r2SCAN meta-GGA predicts that Zr3In (Pm-3n) has an elastic shear modulus of 53.8 GPa, a tensile modulus of 137 GPa, a Poisson's ratio ν of 0.27, a crystal density of 7.18 g/cm³, a bulk modulus under hydrostatic loading of 101 GPa and a Ranganathan–Ostoja-Starzewski anisotropy index of 0.20.
r2SCAN+rVV10 predicts that Ba4SiP4 (P-43n) has an elastic shear modulus of 23.0 GPa, a tensile modulus of 59.1 GPa, a Poisson's ratio ν of 0.28, a crystal density of 4.22 g/cm³, a bulk modulus under hydrostatic loading of 45.4 GPa and a Ranganathan–Ostoja-Starzewski anisotropy index of 0.43.
r2SCAN meta-GGA gives Y2CuAu (Fm-3m) an elastic shear modulus of 35.4 GPa, a tensile modulus of 93.4 GPa, a Poisson's ratio ν of 0.32, a crystal density of 8.27 g/cm³, a bulk modulus under hydrostatic loading of 86.0 GPa and a Ranganathan–Ostoja-Starzewski anisotropy index of 0.01.
r2SCAN meta-GGA predicts that TiNiZnIn (F-43m) has an elastic shear modulus of 41.7 GPa, a tensile modulus of 113 GPa, a Poisson's ratio ν of 0.36, a crystal density of 7.93 g/cm³, a bulk modulus under hydrostatic loading of 134 GPa and a Ranganathan–Ostoja-Starzewski anisotropy index of 2.5.
r2SCAN meta-GGA gives Ca2Ni4SnAs3 (P-4m2) an elastic shear modulus of 39.4 GPa, a tensile modulus of 105 GPa, a Poisson's ratio ν of 0.33, a crystal density of 6.46 g/cm³, a bulk modulus under hydrostatic loading of 104 GPa and a Ranganathan–Ostoja-Starzewski anisotropy index of 0.12.
r2SCAN meta-GGA predicts that BaLaMn2S5 (P4/mmm) has an elastic shear modulus of 25.2 GPa, a tensile modulus of 66.6 GPa, a Poisson's ratio ν of 0.32, a crystal density of 4.38 g/cm³, a bulk modulus under hydrostatic loading of 59.3 GPa and a Ranganathan–Ostoja-Starzewski anisotropy index of 1.4.
r2SCAN meta-GGA predicts that Lu3Cu3Ga8 (Immm) has an elastic shear modulus of 53.0 GPa, a tensile modulus of 135 GPa, a Poisson's ratio ν of 0.27, a crystal density of 9.07 g/cm³, a bulk modulus under hydrostatic loading of 97.1 GPa and a Ranganathan–Ostoja-Starzewski anisotropy index of 0.97.
r2SCAN+rVV10 predicts that Sr(OH)2·H2O (Pmc2_1) has an elastic shear modulus of 23.1 GPa, a tensile modulus of 60.6 GPa, a Poisson's ratio ν of 0.31, a crystal density of 3.16 g/cm³, a bulk modulus under hydrostatic loading of 51.7 GPa and a Ranganathan–Ostoja-Starzewski anisotropy index of 0.63.
r2SCAN meta-GGA predicts that Ca3SeF3 (R-3) has an elastic shear modulus of 34.2 GPa, a tensile modulus of 85.6 GPa, a Poisson's ratio ν of 0.25, a crystal density of 3.17 g/cm³, a bulk modulus under hydrostatic loading of 57.4 GPa and a Ranganathan–Ostoja-Starzewski anisotropy index of 0.10.
r2SCAN+rVV10 gives Y8InSb3Te4 (R-3m) an elastic shear modulus of 37.2 GPa, a tensile modulus of 93.1 GPa, a Poisson's ratio ν of 0.25, a crystal density of 5.99 g/cm³, a bulk modulus under hydrostatic loading of 62.1 GPa and a Ranganathan–Ostoja-Starzewski anisotropy index of 1.3.
r2SCAN meta-GGA gives Mg2RhPt (Fm-3m) an elastic shear modulus of 68.8 GPa, a tensile modulus of 176 GPa, a Poisson's ratio ν of 0.28, a crystal density of 9.61 g/cm³, a bulk modulus under hydrostatic loading of 135 GPa and a Ranganathan–Ostoja-Starzewski anisotropy index of 0.41.
r2SCAN meta-GGA gives BeS (P63mc) an elastic shear modulus of 69.9 GPa, a tensile modulus of 169 GPa, a Poisson's ratio ν of 0.21, a crystal density of 2.36 g/cm³, a bulk modulus under hydrostatic loading of 97.3 GPa and a Ranganathan–Ostoja-Starzewski anisotropy index of 0.09. Experiment gives BeS (F-43m) a bulk modulus of 105 GPa. Experiment gives BeS (ZnS type, F-43m) a density of 2.36 g/cm³.